With DFT-r2SCAN, we obtain for Na2Si2O5 in P4/mmm (-0.5% biaxial strain in the (100) plane) a strain energy Es of -0.019 meV atom⁻¹ and an average in-plane normal stress (+ tensile, − compressive) of -0.042 GPa.
With EAM (force field), we obtain for hexagonal close-packed nickel a wavenumber of the lowest-lying optical phonon at the Brillouin zone centre (negative if imaginary) of 137.5 1/cm.
With rev-vdW-DF2, we obtain for W₂SSeTe₂ in P3m1, #156 (+3% equibiaxial strain in (0001)) an average volume per atom of 23.3 Å^3/atom.
With DFT-PBEsol, we obtain for Zr₄CN₂ in I4/mmm, #139 (under uniaxial strain of +2% in the [110] direction) a cell parameter a of 4.598 Å, a c-axis length of 9.255 Å, a calculated density of 6.875 g/cm³, a ⟨dNN⟩ of 2.259 Å, a shortest bond length from Zr to its first coordination sphere of 2.205 Å and a distance from Zr to its farthest first-shell neighbor of 2.314 Å.
Calculations on CoMnSrAs₂ in I-4m2, #119 with DFT (LDA) yield a density of electronic states g(E) within roughly 0.2 eV on either side of the Fermi level of 0.786 states/eV per atom, a spin polarisation near the Fermi level of -36.00 % and a maximum local spin moment of 1.114 μ_B.
Calculations on Sn₆Cu₅Au in P-3m1, #164 (external pressure of 4 GPa) with DFT-r2SCAN yield a cell parameter a of 4.122 Å, a c-axis length of 15.14 Å, a calculated density of 9.148 g/cm³, a ⟨dNN⟩ of 2.581 Å, a shortest bond length from Sn to its first coordination sphere of 2.663 Å and a distance from Sn to its farthest first-shell neighbor of 2.792 Å.
With DFT-HSE06, we obtain for a sheet of GeS (on the lattice of GeSe) a calculated smallest direct gap of 2.422 eV.
Calculations on hexagonal VBaSe₃ (+2% equibiaxial strain in (0001)) with DFT-PBE yield a calculated electronic band gap of 0.00 eV.
With DFT-PBEsol, we obtain for NbHfPb₂O₆ in P4/mmm, #123 a cell parameter a of 4.071 Å, a c-axis length of 8.158 Å, a calculated density of 9.601 g/cm³, a ⟨dNN⟩ of 2.194 Å, a shortest bond length from Nb to its first coordination sphere of 2.007 Å and a distance from Nb to its farthest first-shell neighbor of 2.036 Å.
Calculations on MoZr₂TiB₈ in Pmmm, #47 with PET-OMat-S (machine-learned potential) yield a compression modulus of 249 GPa.
With WC, we obtain for Pb₂W in P6₄22, #181 a N(EF) of 0.828 states/eV per atom.
With DFT-PBEsol, we obtain for CuAuO2 in R-3m an average volume per atom of 14.3 Å^3/atom.
With DFT (LDA), we obtain for ordered Mg₀.₅Zn₀.₅O in R3m, #160 (-0.8% equibiaxial strain in (0001)) a calculated smallest direct gap of 1.660 eV. In the lab, Mg0.5Zn0.5O (alloy, P63mc) shows a band gap of 4.5 eV (film).
With AM05, we obtain for GeNi₂O₄ in I-42m, #121 (fixed GeCu₂O₄ cell) a magnetic moment per atom of 0.06 μB/atom.
Calculations on VZnTl₂F₇ in Ima2, #46 with PBE+U yield a magnetic moment per atom of 0.18 μB/atom.
Calculations on ordered In₀.₅Al₀.₅P in P-4m2, #115 (under uniaxial strain of -1% in the [110] direction) with DFT (LDA) yield a calculated electronic band gap of 1.37 eV. As measured, In0.5Al0.5P (alloy, F-43m) has a smallest direct gap of 2.61 eV (film, 6e+17 carriers per cm³, p-type cladding layer in laser structure, photoreflectance).
Calculations on MoW₂Si₆ in C2/m, #12 (+1% equibiaxial strain in (001)) with MACE-MPA-0 (machine-learned potential) yield a strain energy Es of 4.973 meV atom⁻¹ and an average in-plane normal stress (+ tensile, − compressive) of 5.801 GPa.
Calculations on wurtzite silicon carbide (starting from the wurtzite structure) with DFT-PBEsol yield a ΔEf of -0.27 eV atom⁻¹. In the lab, SiC (phase not stated) shows a formation enthalpy of -66.2 kJ/mol (298 K).
Calculations on hafnium mononitride in Fm-3m, #225 (fixed TiN cell) with PBE+SOC yield a density of electronic states g(E) within roughly 0.2 eV on either side of the Fermi level of 0.242 states/eV per atom and a mean Fermi velocity ⟨vF⟩ of 12.63 10⁵ m/s.
Calculations on K₆CSe in P-6m2, #187 with DFT-r2SCAN (remark: doubtful) yield a density of electronic states g(E) within roughly 0.2 eV on either side of the Fermi level of 0.389 states/eV per atom.
Calculations on an atomically thin sheet of Mn₂AsPS₆ with DFT-PBEsol (remark: doubtful) yield an EA of 4.66 eV.
With r2SCAN+D3(BJ), we obtain for CdHgSSe in P3m1, #156 a ΔEf of -0.51 eV atom⁻¹.
Calculations on NbV₂TiO₈ in Cmmm, #65 with DFT-PBEsol yield a distance from V to its farthest first-shell neighbor of 1.975 Å.
Calculations on MgLiBi in F-43m with DFT-PBEsol yield a density of electronic states g(E) within roughly 0.2 eV on either side of the Fermi level of 0.247 states/eV per atom, a G_Hill of 16.75 GPa, a polycrystalline Young's modulus (Hill) of 43.60 GPa, an elastic stiffness coefficient c11 of 49.51 GPa, an elastic stiffness coefficient c12 of 30.29 GPa and an elastic stiffness coefficient c44 of 24.28 GPa.